Calculated properties

Calculations on cubic ordered Nb$_3$As$_{0.75}$P$_{0.25}$ (Fm$\bar{3}$) with SG4 yield a mean atomic volume of 16.2 Å³ per atom.
With DFT (r2SCAN), we obtain for cubic In$_4$Ir (Im$\bar{3}$m) a mean atomic volume of 24.3 Å³ per atom.
Calculations on orthorhombic PdWV$_6$ (Pmmm) with MACE-MPA-0 (machine-learned potential) yield a mean atomic volume of 13.9 Å³ per atom.
When AsS (C2/c) at ambient pressure is measured, the volume is 25.38 Å³/atom (diffraction). Calculations on monoclinic AsS (C2/c) (P = 3 GPa) with DFT (LDA) yield a mean atomic volume of 19.9 Å³ per atom.
Calculations on Sn5SSe5Te4 (P3m1) with rev-vdW-DF2 yield a mean atomic volume of 28.0 Å³ per atom.
Calculations on rhombohedral GaYB$_2$O$_6$ (R$\bar{3}$) with mBEEF yield a mean atomic volume of 10.2 Å³ per atom.
Experiment gives CaGe2O5 (P-1) at ambient pressure a volume of 11.35 Å³/atom (diffraction). With hybrid DFT (HSE06), we obtain for CaGe2O5 (P-1) (at 6 GPa) a mean atomic volume of 10.9 Å³ per atom.
Calculations on trigonal ordered CdSe$_{0.5}$Te$_{0.5}$ (P3m1) with Stillinger-Weber (force field) yield a mean atomic volume of 30.7 Å³ per atom.
Calculations on orthorhombic CuCaO$_2$ (Cmmm) (biaxially strained by -1.5% in the (010) plane) with r2SCAN+D3(BJ) yield a mean atomic volume of 11.2 Å³ per atom.
Calculations on orthorhombic ZrGe$_3$ (Cmcm) with PET-MAD-S 1.6 (machine-learned potential) yield a mean atomic volume of 18.4 Å³ per atom.
With rev-vdW-DF2, we obtain for rhombohedral ZrS$_2$ (R$\bar{3}$m) a mean atomic volume of 23.0 Å³ per atom.
In experiments on SiO2 (P3221), the volume is 13.03 Å³/atom (diffraction). Calculations on α-quartz SiO2 (P3221) with DFT (PBEsol) yield a mean atomic volume of 12.9 Å³ per atom.
With MACE-MPA-0 (machine-learned potential), we obtain for orthorhombic Al$_6$NbTi (Cmme) (P = 6 GPa) a mean atomic volume of 14.9 Å³ per atom.
With DFT (r2SCAN), we obtain for hexagonal ZnAuPt$_2$Ba$_4$ (P$\bar{6}$m2) (biaxially strained by +1.6% in the (11$\bar{2}$0) plane) a mean atomic volume of 40.3 Å³ per atom.
With DFT (PBEsol), we obtain for monoclinic Sc$_6$PAs$_5$ (C2/m) a mean atomic volume of 19.6 Å³ per atom.
With r2SCAN+D3(BJ), we obtain for rhombohedral ordered WS$_{1.5}$Se$_{0.5}$ (R3m) (biaxially strained by -1.2% in the (0001) plane) a mean atomic volume of 18.3 Å³ per atom.